Simulation summary

crystal	symmetry	case	measured	method	remark	result
InNSc2	P63/mmc, No. 194	-	-	r2SCAN+SOC	-	density of states within about 0.2 eV of the Fermi level 0.534 states/eV per atom
Hf2Pt9Pd	P4/mmm	neutral C interstitial, 24-atom cell, from the pure elements	-	LDA	doubtful: it includes the strain energy of another functional's geometry	formation energy 0.7 eV
rock salt titanium mononitride	Fm-3m, No. 225	Sc substituting for Ti, x_Sc = 12.5%	-	LAK	-	density of states within about 0.4 eV of the Fermi level 0.405 states/eV per atom
AlAs5Ga6P2	Cm, No. 8	-	-	r2SCAN+rVV10	-	calculated widest gap near the Fermi level 1.551 eV; calculated gap between filled and empty levels 1.551 eV
orthorhombic calcium titanium oxide	Pnma, No. 62	In substituting for Ca, 1/8 substitution	-	r2SCAN	-	substitution energy 5.0 eV
strontium monofluorophosphate (SrPO3F)	P21/c, No. 14	neutral Sr vacancy, calculated in a cell of 24 atoms	-	r2SCAN+D4	-	net spin moment of the cell 2 μB; largest spin moment on one atom 0.388 μB
pyrite-type lead(IV) oxide	-	(001)-oriented surface, d_slab = 10.8 Å	-	LDA	doubtful: it includes the strain energy of another functional's geometry	surface energy 1.3 J/m²
CuNiTe	F-43m, No. 216	(110)-oriented surface, d_slab = 10.2 Å	-	r2SCAN	-	work function 4.8 eV
Cd4Se3Te	Pc, No. 7	P substituting for Se (site 1 of 3), 1/12 substitution	-	LDA	-	calculated widest gap near the Fermi level 0.291 eV; calculated gap between filled and empty levels 0.000 eV
AlW3	Pm-3n, No. 223	Zn substituting for Al, 1/8 substitution	-	BEEF-vdW	doubtful: it includes the strain energy of another functional's geometry	substitution energy 1.1 eV
AgPdPt2Sc4	R-3m, No. 166	neutral Sc vacancy (8-fold site), vs. pure elements, 32 atoms/cell	-	BEEF-vdW	doubtful: it includes the strain energy of another functional's geometry	formation energy 1.8 eV
InPdTi	P-62m, No. 189	(10-10)-oriented surface, d_slab = 17.6 Å	-	PBEsol	-	surface energy 1.6 J/m²
Ge2Mo5V	P-4m2, No. 115	neutral vanadium antisite on the Mo site (next to 4 Ge, 8 Mo and 2 V), calculated in a cell of 32 atoms	-	r2SCAN	-	mean outward shift of the defect site's first shell of neighbours -0.017 Å; largest shift of a host atom 0.037 Å
C4Hf4MoN2Nb	C2, No. 5	-	-	HSE06	-	density of states within about 0.4 eV of the Fermi level 0.244 states/eV per atom; energy of mixing from Hf4NbMoN6 and Hf4NbMoC6 in the Amm2 structure -5.920 meV/atom
wurtzite-derived Mg2N3P	-	-	optical gap 5.0 eV (at an unstated temperature, by diffuse reflectance spectroscopy)	AM05	-	calculated widest gap near the Fermi level 3.765 eV; calculated gap between filled and empty levels 3.765 eV
CuGaSn	R-3m, No. 166	(11-20)-oriented surface, d_slab = 10.7 Å	-	HISS	-	work function 4.5 eV
C5Si4Ti	Imm2, No. 44	neutral C vacancy (next to 2 Si and 2 Ti), vs. pure elements, 50 atoms/cell	-	SevenNet-l3i5+D3(BJ) (machine-learned potential)	-	formation energy 2.1 eV
NbPtS2Se2	Pm, No. 6	ultrathin sheet, 5-layer-thick film	-	PBEsol	doubtful	work function 5.1 eV
ClH4IO2V	Cm, No. 8	-	-	r2SCAN	not the ground state; doubtful	hole mass (harmonic mean over directions) 3.955 m_e
Sb6Y5Zr	C2/m, No. 12	-	-	r2SCAN+SOC	-	density of states within about 0.4 eV of the Fermi level 0.277 states/eV per atom
N4NbTaV2	P-6m2, No. 187	-	-	PBEsol	-	density of states within about 0.4 eV of the Fermi level 0.329 states/eV per atom
NaAuC2	P4/mmm	(110) surface, 7.9 Å film	-	r2SCAN	-	ionization energy 5.5 eV
Cd2PbTe3	P1, No. 1	neutral Pb antisite on the Cd site (site 1 of 4), calculated in a cell of 36 atoms	-	LDA	-	calculated widest gap near the Fermi level 0.588 eV; calculated gap between filled and empty levels 0.588 eV
In3Mg3Pt2Rh	P-62m, No. 189	(10-10)-oriented surface, d_slab = 6.7 Å	-	r2SCAN	doubtful: it includes the strain energy of another functional's geometry	surface energy 1.2 J/m²
Cr4FeMgO8	Imm2, No. 44	neutral O vacancy (site 2 of 4), vs. pure elements, 28 atoms/cell	-	r2SCAN	doubtful: it includes the strain energy of another functional's geometry	formation energy 5.2 eV
Al2EuGe2	P-3m1, No. 164	-	-	PBEsol	-	density of states within about 0.4 eV of the Fermi level 1.442 states/eV per atom; spin polarisation near the Fermi level 90.06 %; largest spin moment on one atom 6.513 μB
InAl2Sb3	Imm2	(010) surface, 6.7 Å film	-	TPSS	doubtful: it includes the strain energy of another functional's geometry	surface energy 0.6 J/m²
In4N5Sc	Cm, No. 8	-	-	PET-OMAD-S (machine-learned potential)	-	lowest optical phonon at the zone centre (negative if imaginary) 89.85 cm⁻¹
simple cubic polonium	-	(111)-oriented surface, d_slab = 11.4 Å	bulk Po (Pm-3m): band gap 0 eV (metallic, no gap)	HSE06	-	calculated band gap 0.0 eV
Al2CN2Ti5	R-3m, No. 166	neutral N antisite on the C site, calculated in a cell of 40 atoms	-	r2SCAN	-	mean outward shift of the defect site's first shell of neighbours -0.012 Å; largest shift of a host atom 0.014 Å
Ge2MoSi2W	P4/mmm, No. 123	(110)-oriented surface, d_slab = 9.2 Å	-	HSE12s+SOC	doubtful: it includes the strain energy of another functional's geometry	surface energy 2.3 J/m²
HgZnSSe	P2221	(110) surface, 8.1 Å film	-	PBEsol	-	calculated band gap 1.3 eV